First-principles data

LiZnN (F-43m), -0.5% uniaxial strain along [111] / HSE06@PBE / computed smallest valence-to-conduction band gap at the same k-point 1.931 eV; vs experiment: unstrained LiZnN (F-43m): band gap = 1.91 eV (at an unstated temperature)
Ga4SiGeTe2 (I-4) / LDA / orientationally averaged effective hole mass (harmonic average) 0.096 m_e / ΔH$_{mix}$ relative to Ga$_2$SiTe (I-42d) and Ga$_2$GeTe (I-42d) 0.303 meV per atom
Zr2IrCo3 (R-3m) / PET-OMat-S (machine-learned potential) / Voigt–Reuss–Hill shear modulus 82.65 GPa / Young's modulus E in the Hill approximation 215.0 GPa / single-crystal elastic constant C11 297.9 GPa / single-crystal elastic constant C12 124.1 GPa / single-crystal elastic constant C13 126.5 GPa / single-crystal elastic constant C33 269.7 GPa
ordered Sc$_{0.5}$Al$_{0.5}$N (P4/mmm, tetragonal), +3.6% biaxial strain parallel to (001) / LDA / strain energy 34.66 meV per atom / average of the two in-plane principal stresses (tension taken as positive) 14.39 GPa
HfTi$_2$O (hafnium titanium oxide) (Cmmm, orthorhombic) / PBEsol / bulk modulus B$_0$ 162 GPa
hexagonal SnPt, -0.8% biaxial strain parallel to (11-20) / HSE06 / density of electronic states g(E) within roughly 0.2 eV on either side of the Fermi level 0.297 states/eV per atom / average v$_F$ 12.71 10⁵ m/s / strain energy 1.543 meV per atom / average of the two in-plane principal stresses (tension taken as positive) -1.741 GPa
Ba3Au2Cu2As4 (P-3m1) / TASK / density of electronic states g(E) within roughly 0.4 eV on either side of the Fermi level 0.397 states/eV per atom
Zr-Cd-Ga compound Zr$_4$CdGa (I422, tetragonal), +2% [110] uniaxial strain / rev-vdW-DF2 / density of electronic states g(E) within roughly 0.2 eV on either side of the Fermi level 1.030 states/eV per atom
CsKPdI$_4$ (cesium potassium palladium iodide) (Pmmm, orthorhombic) / HSE06 / mean atomic volume 48.4 Å3/atom
Au-Sn compound AuSn (Cmcm, orthorhombic) / HSE06 / computed band-gap energy 0.00 eV; vs experiment: AuSn (B8_1, P63/mmc): band gap = 0 eV (a metal, no gap)
ZrHf$_3$CN$_3$ (P4/mmm, tetragonal) / r2SCAN / heat of formation -1.72 eV atom⁻¹
YPd2AlGa2 (P-3m1), on the lattice of YPd2ZnGa2 / PBEsol / ρ$_{0λ}$ along c 13.09 10⁻¹⁶ Ω m²
ordered Ge$_{0.5}$Si$_{4.5}$C (Pmm2, orthorhombic) / revTPSS / density of electronic states g(E) within roughly 0.4 eV on either side of the Fermi level 0.064 states/eV per atom
Na$_4$Cs$_4$PoTe$_3$ (I4mm, tetragonal) / r2SCAN / cell parameter a 7.578 Å / c-axis length 17.27 Å / calculated density 4.069 g/cm3 / average distance from each atom to its closest neighbor 3.432 Å
LiMgGaO3 (Imm2) / SevenNet-l3i5 (machine-learned potential) / largest normal-mode wavenumber at the simulation cell's Brillouin-zone center 565.2 cm^-1
RbRaF$_6$ (rubidium radium fluoride) (Pm-3, cubic), +1% [001] uniaxial strain / PBEsol / density of electronic states g(E) within roughly 0.2 eV on either side of the Fermi level 1.392 states/eV per atom / strain energy 0.209 meV per atom / uniaxial tensile stress (negative in compression) 0.298 GPa
Ir-Cu-Al compound IrCu$_2$Al$_3$ (P-3m1, trigonal) / PET-MAD-S 1.6 (machine-learned potential) / bulk modulus B$_0$ 146 GPa
Y$_5$Te (yttrium telluride) (P4/mmm, tetragonal) / LAK / density of electronic states g(E) within roughly 0.2 eV on either side of the Fermi level 1.465 states/eV per atom
face-centered cubic lead / LDA / mean atomic volume 28.9 Å3/atom; vs experiment: volume = 30.33 Å³/atom (diffraction)
PbCdSSe (P-6m2, hexagonal) / PET-MAD-S 1.6 (machine-learned potential) / softest optical mode frequency at q = 0 (negative if unstable) 27.29 cm^-1
NbVIr2O8 (Immm) / r2SCAN / calculated density 8.414 g/cm3 / average distance from each atom to its closest neighbor 1.973 Å / cell parameter a 6.181 Å / b-axis lattice constant 6.449 Å / c-axis length 6.498 Å / average of the 6 shortest interatomic distances from the Nb site 1.989 Å
Cs3KPb4O6 (R3) / HSE06 / computed band-gap energy 2.57 eV
Al5C3N (P63mc), -2% biaxial strain in the (0001) plane / PET-MAD-S 1.6+D3(BJ) (machine-learned potential) / mean atomic volume 10.8 Å3/atom; vs experiment: unstrained Al5C3N (P63mc): volume = 11.22 Å³/atom (diffraction)
Zr$_3$C$_2$As (P6$_3$/mmc, hexagonal) / PBEsol / ρ(300 K) 39.7 μΩ cm
ScW$_2$Si$_2$ (scandium tungsten silicide) (P4/mbm, tetragonal) / r²SCAN+SOC / density of electronic states g(E) within roughly 0.2 eV on either side of the Fermi level 0.534 states/eV per atom
Ti-Ag compound Ti$_2$Ag (I4/mmm, tetragonal) / PBEsol / mean atomic volume 16.6 Å3/atom
ordered GeS$_{0.8}$Se$_{0.2}$ (R-3m, rhombohedral) / N12 / computed band-gap energy 0.00 eV
Pt-Ni compound PtNi$_5$ (P-6m2, hexagonal), -1.5% biaxial strain parallel to (0001) / HSE06 / density of electronic states g(E) within roughly 0.2 eV on either side of the Fermi level 0.352 states/eV per atom / spin polarization near the Fermi level -36.92 % / maximum spin magnetic moment on a single atom 1.153 μB
Ca$_3$BAsO$_3$ (P6$_3$/mmc, hexagonal) / r²SCAN+D4 (remark: without LO-TO splitting) / highest Γ-point phonon frequency 1304 cm^-1
SnW$_2$Se$_3$S$_2$Te (Cm, monoclinic) / rVV10 / density of electronic states g(E) within roughly 0.4 eV on either side of the Fermi level 0.293 states/eV per atom / ΔH$_{mix}$ relative to W$_2$SnS$_5$Te (Cm) and W$_2$SnSe$_5$Te (Cm) -2.264 meV per atom
Ni$_3$O$_8$ (nickel oxide) (R-3, rhombohedral) / r2SCAN (remark: not the ground state) / cell parameter a 6.613 Å / c-axis length 7.950 Å / calculated density 5.031 g/cm3 / average distance from each atom to its closest neighbor 1.565 Å
PS$_2$ (C2/m, monoclinic) / HSE06+D3(BJ) / softest optical mode frequency at q = 0 (negative if unstable) -250.1 cm^-1